Simulation summary

SrP6 (space group Fddd) by DFT (PBEsol) -> cell volume per atom 20 Å³ per atom
Nb3AgO8 (space group C2/c) by r²SCAN+D3(BJ) -> cell volume per atom 12 Å³ per atom [experiment: Nb3AgO8 (Ibam): volume 11.16 Å³/atom (diffraction)]